[PBE] W2Si in Ibam: DOS near E_F (about ±0.4 eV) = 0.583 states/eV per atom
[AM05] Ni in Fm-3m, magnetic ordering: ferromagnetic: DOS near E_F (about ±0.4 eV) = 1.488 states/eV per atom, spin polarization P close to the Fermi level = -68.98 %, maximum local spin moment = 0.680 μB; vs observed: Ni (Fm-3m): ordered moment 0.6 μB (for Ni, reduced to saturation at 0 K)